Calculated properties

| Formula | Space group | Case | experiment | Functional | Result |
|---|---|---|---|---|---|
| cubic perovskite barium metasilicate | - | - | - | rigid-ion Morse (force field) | bulk modulus B<sub>0</sub> 199 GPa |
| Sr<sub>2</sub>AuSb | Fm-3m | - | - | DFT (PBEsol) | lowest ω<sub>opt</sub>(Γ) (< 0 if imaginary) 44.44 cm^-1; lattice thermal conductivity at 300 K, averaged over x, y and z 0.806 W m⁻¹ K⁻¹; isotropic average of the lattice thermal conductivity tensor at 300 K in the absence of isotopic disorder 0.807 W m⁻¹ K⁻¹ |
| Sr<sub>4</sub>Zn<sub>2</sub>SbAsBi<sub>2</sub> | Cm | - | - | PBE0 | calculated E<sub>g</sub> 1.24 eV |
| BaSr<sub>2</sub>ZrSn<sub>2</sub>O<sub>9</sub> | P3m1 | - | - | DFT (PBEsol) | lowest ω<sub>opt</sub>(Γ) (< 0 if imaginary) -123.2 cm^-1 |
| Sc<sub>2</sub>ZrTe<sub>4</sub> | Cmmm | - | - | HSE12 | V/N 27.6 Å³/atom |
| L12 TiIr<sub>3</sub> | Pm-3m | -2% biaxial strain in the (111) plane | unstrained TiIr3 (Pm-3m): volume = 14.21 Å³/atom (diffraction) | DFT (PBEsol) | V/N 13.6 Å³/atom |
| Nb<sub>2</sub>Pd<sub>3</sub> | Immm | +3% uniaxial strain along [010], other dimensions held | - | HSE06 hybrid DFT | mean density of states in a window of roughly ±0.2 eV centred on E<sub>F</sub> 0.591 states/eV per atom; ΔE vs. the undeformed cell 12.58 meV per atom; tension-positive uniaxial stress 8.309 GPa |
| Rb<sub>2</sub>BaSn<sub>2</sub>Te<sub>4</sub> | C2/m | - | - | DFT (PBEsol) | bulk modulus B<sub>0</sub> 18 GPa |
| Na<sub>4</sub>BaSb<sub>2</sub> | R-3m | - | - | DFT (PBEsol) | hole eff. mass (directional harmonic avg.) 0.484 m_0; shear modulus (VRH average) 15.55 GPa; Hill Young's modulus E<sub>H</sub> 38.40 GPa; stiffness matrix element C11 53.06 GPa; stiffness matrix element C12 14.74 GPa |
| Na₂BaSrP₂ | P4̄m2 | - | - | DFT (PBEsol) | elastic Debye temperature θ<sub>D</sub> 235.8 K |
| Na<sub>2</sub>AcScSe<sub>4</sub> | P2/m | - | - | r2SCAN meta-GGA | average nearest-neighbor distance at the 6-coordinate Sc site 2.806 Å |
| VPd<sub>2</sub>Zn | P4/mmm | - | - | r2SCAN meta-GGA | density 9.824 g/cc; mean nearest-neighbour (NN) spacing 2.672 Å; unit-cell edge length a 2.748 Å; unit-cell parameter c 7.368 Å; average nearest-neighbor distance at the 12-coordinate Pd site 2.701 Å |
| SrCa4CdSe6 | C2/m | - | - | PET-OMAD-S (machine-learned potential) | V/N 25.5 Å³/atom |
| ZnSc<sub>2</sub>In | Cmcm | - | - | DFT (PBEsol) | V/N 19.9 Å³/atom |
| Ba<sub>2</sub>HfFeO<sub>6</sub> | Fm-3m | - | - | PET-OMat-S (machine-learned potential) | V/N 14.1 Å³/atom |
| SrSnSe<sub>2</sub> | Cm | - | - | DFT-LDA | E<sub>form</sub> -1.27 eV atom⁻¹ |